Calculated properties

Within DFT (r2SCAN), Ca1 Ir2 K3 O9 (space group P6<sub>3</sub>/mmc, hexagonal) is found to have a net magnetic moment of 0.00 μB per atom.
Co9 La2 Sc1 (space group R-3m, rhombohedral) was studied in DFT (r2SCAN), where its net magnetic moment equals 1.01 μB per atom.
CsCaCrCl6 (space group P312) was studied in r2SCAN+U+rVV10, where its net magnetic moment equals 0.33 μB per atom.
Within DFT (r2SCAN), CrAl3 (space group Pm-3m) is found to have a net magnetic moment of 0.73 μB per atom.
Within DFT (r2SCAN), HfCo4Ir (space group F-43m) is found to have a net magnetic moment of 1.20 μB per atom.
Within DFT (r2SCAN), Ca1 Ga1 Sr1 (space group Pnma, orthorhombic) is found to have a net magnetic moment of 0.31 μB per atom.
Within r2SCAN+rVV10, Cs1 Gd1 S2 (space group R-3m, rhombohedral) is found to have a net magnetic moment of 0.00 μB per atom.
Co3 V2 Zn1 (space group P4/mmm, tetragonal) was studied in DFT (r2SCAN), where its net magnetic moment equals 0.00 μB per atom.
Within r2SCAN+U, Fe1 O4 V1 (space group Imma, orthorhombic) is found to have a net magnetic moment of 0.00 μB per atom.
Pt4 Yb3 (space group R-3, rhombohedral) was studied in DFT (r2SCAN), where its net magnetic moment equals 0.00 μB per atom.
Within DFT (r2SCAN), Zn7 Zr2 (space group R-3m, rhombohedral) is found to have a net magnetic moment of 0.00 μB per atom.
CoPd2S4 (space group Imma) was studied in DFT (r2SCAN), where its net magnetic moment equals 0.00 μB per atom.
Cl6 Cs2 I1 Ni1 (space group I4/mmm, tetragonal) was studied in r2SCAN+U+rVV10, where its net magnetic moment equals 0.00 μB per atom.
Cl3 Co1 Tl1 (space group P6<sub>3</sub>/mmc, hexagonal) was studied in r2SCAN+U, where its net magnetic moment equals 0.00 μB per atom.
Co2 Zn3 Zr2 (space group C2/m, monoclinic) was studied in DFT (r2SCAN), where its net magnetic moment equals 0.00 μB per atom.
Within r2SCAN+rVV10, FrAgPaS3 (space group Cmcm) is found to have a net magnetic moment of 0.00 μB per atom.
Within r2SCAN+U, Mn5O8 (space group R-3m) is found to have a net magnetic moment of 0.69 μB per atom.
Na4 O8 Pt1 Sc3 (space group C2/m, monoclinic) was studied in DFT (r2SCAN), where its net magnetic moment equals 0.00 μB per atom.
BaLaSi2 (space group Cmcm) was studied in DFT (r2SCAN), where its net magnetic moment equals 0.00 μB per atom.
Co2 Cu1 Ga3 (space group P4/mmm, tetragonal) was studied in DFT (r2SCAN), where its net magnetic moment equals 0.00 μB per atom.
K2 O4 Pu1 Sr1 (space group P2/m, monoclinic) was studied in DFT (r2SCAN), where its net magnetic moment equals 0.00 μB per atom.
Within r2SCAN+rVV10, Br4 I2 K2 Ta1 (space group P-1, triclinic) is found to have a net magnetic moment of 0.00 μB per atom.
Within DFT (r2SCAN), Heusler Co<sub>2</sub>NbGa is found to have a net magnetic moment of 0.50 μB per atom. In experiments on it, the saturation moment per atom is 0.3475 μB.
Cr1 F6 Pd1 (space group R-3, rhombohedral) was studied in r2SCAN+U, where its net magnetic moment equals 0.00 μB per atom.